DFT results

crystal  space group  system  functional  remark  result  experimental value
NiCu  Pm-3m  -  DFT (LDA)  -  mean Fermi velocity ⟨vF⟩ 2.063 10⁵ m/s; highest spin magnetic moment among all atomic sites 0.000 Bohr magnetons  -
zirconium diselenide (ZrSe2)  Fm-3m  -  DFT-PBE  -  mean Fermi velocity ⟨vF⟩ 3.245 10⁵ m/s; C11 151.8 GPa; C12 50.24 GPa; C44 -5.26 GPa  -
CrN  Fm-3m  on the lattice of NbN  DFT-PBEsol  -  mean Fermi velocity ⟨vF⟩ 2.177 10⁵ m/s; near-EF spin polarization 79.25 %; highest spin magnetic moment among all atomic sites 2.802 Bohr magnetons  unstrained CrN (NaCl type): ordered moment 2.4 μB (for Cr, low temperature, neutron diffraction)
B2 NiMn  Pm-3m  -  DFT-PBEsol  doubtful  mean Fermi velocity ⟨vF⟩ 3.276 10⁵ m/s  -
IrPt2  Immm  +3% biaxial strain in the (001) plane, other dimensions held  DFT (LDA)  -  mean Fermi velocity ⟨vF⟩ 3.287 10⁵ m/s  -
AgIn  P3m1  -0.8% uniaxial strain along [0001]  DFT-PBE  -  mean Fermi velocity ⟨vF⟩ 9.306 10⁵ m/s  -
LaErPAs  R3m  -  DFT-PBE  -  mean Fermi velocity ⟨vF⟩ 1.220 10⁵ m/s; highest spin magnetic moment among all atomic sites 2.728 Bohr magnetons  -
LiRhPtBi  F-43m  at 6 GPa  WC  -  mean Fermi velocity ⟨vF⟩ 3.022 10⁵ m/s  -
Mn2SeTe  P-6m2  -2.4% uniaxial strain along [0001]  AM05  -  mean Fermi velocity ⟨vF⟩ 3.137 10⁵ m/s; highest spin magnetic moment among all atomic sites 3.741 Bohr magnetons  -
CsCl-type lithium auride  Pm-3m  +4.5% shear strain between [001] and [110]  DFT-PBE  doubtful  mean Fermi velocity ⟨vF⟩ 8.853 10⁵ m/s  -
fcc cobalt  -  -  DFT (LDA)  -  mean Fermi velocity ⟨vF⟩ 3.367 10⁵ m/s; isotropic shear modulus μ (Hill approximation) 127.6 GPa; VRH-averaged elastic modulus E 330.9 GPa; C11 370.1 GPa; C12 221.7 GPa; highest spin magnetic moment among all atomic sites 1.483 Bohr magnetons  Young's modulus 199.7 GPa (β (fcc), 298 K), C11 225 GPa (298 K), C12 160 GPa (298 K); Co (P63/mmc): shear modulus 79 GPa; Co (cubic close-packed (fcc), nanocrystalline, Fm-3m): ordered moment 1.8 μB (film, 21.6 nm, for Co, 300 K, SQUID magnetometry)
AuCrS2  R-3m  -  DFT-PBEsol  not the ground state  mean Fermi velocity ⟨vF⟩ 2.955 10⁵ m/s; C11 119.4 GPa; C12 92.61 GPa; C13 99.76 GPa; C33 128.2 GPa; C44 -102.8 GPa  -